First-principles data

PbSnSTe (R3m), (11-20) surface, t_film = 8.8 Å / PBE / IP 4.56 eV
PtTe (R-3m), neutral tellurium interstitial, 28-atom simulation cell, Te-rich chemical potentials / PBE (remark: doubtful: it includes the strain energy of another functional's geometry) / ΔEf 2.12 eV
CoNiGeSi (Pmn21), (010) surface, 5.3 Å film / r2SCAN / work function φ 4.79 eV
AlBN2 (P-4m2) / r2SCAN / a-axis length 2.801 angstrom / unit-cell parameter c 4.112 angstrom
ordered W0.5Mo0.5SSe (P-6m2), antimony atom occupying a tungsten lattice site, on 1 of 4 sublattice sites / r2SCAN+rVV10 / calculated widest band gap in the vicinity of the Fermi level 0.271 eV / calculated gap between the highest occupied and lowest unoccupied levels 0.000 eV [experiment: W0.5Mo0.5SSe (alloy, P63/mmc): optical gap = 1.74 eV (nanostructure, UV-Vis absorbance)]
CdZnW2O8 (P2), neutral W vacancy (4-fold site), 24-atom cell, from the pure elements / r2SCAN (remark: doubtful: it includes the strain energy of another functional's geometry) / ΔEf 12.60 eV
TaNSe (P21/c) / PBEsol / V/N 14.4 Å3/atom
ordered In0.5Al0.5As0.5Sb0.5 (R3m), (11-20) surface, t_film = 4.4 Å / PW91 (remark: doubtful: it includes the strain energy of another functional's geometry) / surface energy 0.35 J m-2